Task: estimate the r²SCAN result for Sc4MnAl3 intermetallic (space group P4/mmm).
Answer: lattice constant a 3.383 Å, c-axis length 13.46 Å, mass per unit volume 3.403 g/cm3, average nearest-neighbour interatomic distance 2.919 Å and mean bond length at the Mn site for 8-fold coordination 2.896 Å

Task: estimate the r²SCAN result for a Br_Se center in ScAuSnS2Se (space group Cmcm) (on 1 of 6 sublattice sites).
Answer: lattice constant a 3.863 Å, b-axis lattice constant 14.33 Å, c-axis length 10.21 Å, average of the 4 shortest interatomic distances from the doping site 2.882 Å and volumetric strain based on volume per atom 0.027 %

Task: estimate the rev-vdW-DF2 result for ordered In0.25Ga0.75Te0.75Se0.25 (space group Cm).
Answer: lattice constant a 7.079 Å, b-axis lattice constant 4.097 Å, c-axis length 16.90 Å, mass per unit volume 5.323 g/cm3, average nearest-neighbour interatomic distance 2.615 Å and mean bond length at the In site for 4-fold coordination 2.670 Å

Task: estimate the r²SCAN result for a Se_As center in GaAlNAs (space group P2221) (on 1 of 8 sublattice sites).
Answer: lattice constant a 5.031 Å, b-axis lattice constant 5.049 Å, c-axis length 5.064 Å, average of the 4 shortest interatomic distances from the doping site 2.444 Å and volumetric strain based on volume per atom 0.184 %

Q: What does r²SCAN give for S substituting for As (site 1 of 3) in Ga3Al5As3Sb5 (space group Cm) (1 in 9)?
A: The lattice constant a is 7.354 Å, the b-axis lattice constant is 4.240 Å and the c-axis length is 27.64 Å.

Task: estimate the r²SCAN result for Y2Cu2Ga intermetallic (space group C2/m).
Answer: lattice constant a 6.872 Å, b-axis lattice constant 8.574 Å and c-axis length 4.183 Å

Q: What does r²SCAN give for ZrCoGa (space group P-62m)?
A: The lattice constant a is 6.913 Å, the c-axis length is 3.323 Å, the mass per unit volume is 7.965 g/cm3, the average nearest-neighbour interatomic distance is 2.560 Å and the minimum interatomic distance is 2.455 Å.

Q: What does PBEsol give for a Cl_S center in cesium gadolinium sulfide (CsGdS2) (space group P63/mmc) (on 1 of 16 sublattice sites)?
A: The lattice constant a is 4.087 Å, the c-axis length is 15.81 Å, the average of the 3 shortest interatomic distances from the doping site is 2.905 Å and the volumetric strain based on volume per atom is 0.345 %.

Task: estimate the r²SCAN result for a W_Sc center in CsCl-type ScCo (on 1 of 16 sublattice sites).
Answer: lattice constant a 3.129 Å, average of the 8 shortest interatomic distances from the doping site 2.572 Å and volumetric strain based on volume per atom -0.266 %

Q: What does PBEsol give for GdPS (space group Pnma)?
A: The lattice constant a is 5.348 Å, the b-axis lattice constant is 5.307 Å and the c-axis length is 16.56 Å.
In experiments on GdPS (Pnma), a = 5.408, b = 5.362, c = 16.742 Å (diffraction, on the paper's own axes).

Task: estimate the r²SCAN result for Sb substituting for Cu in ilmenite-type CuVO3 (space group R-3) (1 in 8).
Answer: lattice constant a 4.975 Å, c-axis length 14.30 Å, average of the 6 shortest interatomic distances from the doping site 2.210 Å and volumetric strain based on volume per atom 3.279 %

Task: estimate the r²SCAN result for a F_B center (4-fold site) in magnesium boride (MgB4) (space group Pnma) (on 1 of 32 sublattice sites).
Answer: lattice constant a 5.635 Å, b-axis lattice constant 4.391 Å, c-axis length 7.343 Å, average of the 4 shortest interatomic distances from the doping site 2.040 Å and volumetric strain based on volume per atom 2.252 %

Task: estimate the HSE06 result for a Sb_Ca center (site 2 of 3) in ordered Sr0.25Ca0.75HfO3 (space group Pm) (on 1 of 6 sublattice sites).
Answer: lattice constant a 5.664 Å, b-axis lattice constant 8.062 Å, c-axis length 5.756 Å, average of the 8 shortest interatomic distances from the doping site 2.835 Å and volumetric strain based on volume per atom 1.337 %

Task: estimate the r²SCAN result for a Zn_In center (4-fold site) in In2CuAu3Sn3 intermetallic (space group P3m1) (on 1 of 8 sublattice sites).
Answer: lattice constant a 4.586 Å, c-axis length 11.16 Å, average of the 4 shortest interatomic distances from the doping site 2.699 Å and volumetric strain based on volume per atom -1.213 %

Q: What does PBEsol give for a sheet of RhTeBr?
A: The lattice constant a is 3.771 Å, the b-axis lattice constant is 5.206 Å and the out-of-plane distance between the outermost atoms is 4.915 Å.

Task: estimate the r²SCAN result for an Au_Ag center in BaAg2Al intermetallic (space group P63/mmc) (on 1 of 16 sublattice sites).
Answer: lattice constant a 4.623 Å, c-axis length 11.59 Å, average of the 6 shortest interatomic distances from the doping site 2.769 Å and volumetric strain based on volume per atom -0.293 %

Q: What does PBEsol give for RuNi4Ag3 intermetallic (space group P1)?
A: The lattice constant a is 2.636 Å, the b-axis lattice constant is 4.867 Å, the c-axis length is 8.810 Å, the mass per unit volume is 10.42 g/cm3, the average nearest-neighbour interatomic distance is 2.489 Å and the mean bond length at the Ni site for 12-fold coordination is 2.567 Å.

Q: What does r²SCAN+rVV10 give for a Si_Te center (3-fold site) in GeBi2Te4 (space group R-3m) (x_Si = 6.25%)?
A: The lattice constant a is 4.293 Å, the c-axis length is 41.24 Å, the average of the 3 shortest interatomic distances from the doping site is 2.793 Å and the volumetric strain based on volume per atom is -3.666 %.

Task: estimate the r²SCAN result for a S_N center in In4NP3 (space group Pmm2) (on 1 of 4 sublattice sites).
Answer: lattice constant a 4.086 Å, b-axis lattice constant 8.146 Å, c-axis length 5.683 Å, average of the 4 shortest interatomic distances from the doping site 2.647 Å and volumetric strain based on volume per atom 3.623 %

Q: What does r²SCAN give for CuHgF5 (space group C2/m)?
A: The lattice constant a is 7.575 Å, the b-axis lattice constant is 8.027 Å and the c-axis length is 3.794 Å.

Q: What does HSE06+D3 give for ordered ZrSe1.5Te0.5 (space group Cm)?
A: The lattice constant a is 26.82 Å, the b-axis lattice constant is 3.827 Å, the c-axis length is 6.618 Å, the mass per unit volume is 5.517 g/cm3, the average nearest-neighbour interatomic distance is 2.713 Å and the β (conventional cell) is 104.2 °.

Task: estimate the r²SCAN result for Mg3Sc4Al intermetallic (space group P4/mmm).
Answer: lattice constant a 3.525 Å, c-axis length 14.27 Å, mass per unit volume 2.619 g/cm3, average nearest-neighbour interatomic distance 3.050 Å and minimum interatomic distance 2.979 Å

Task: estimate the PBEsol result for a Zn_Ga center (site 4 of 4) in cadmium gallium bismuth sulfide (CdGa4Bi4S) (space group Cm) (on 1 of 12 sublattice sites).
Answer: lattice constant a 7.619 Å, b-axis lattice constant 4.403 Å, c-axis length 18.16 Å, average of the 4 shortest interatomic distances from the doping site 2.666 Å and volumetric strain based on volume per atom -0.729 %

Task: estimate the r²SCAN result for Ca6Mg3Cu11AuGa9 (space group C222).
Answer: lattice constant a 5.919 Å, b-axis lattice constant 17.76 Å and c-axis length 10.44 Å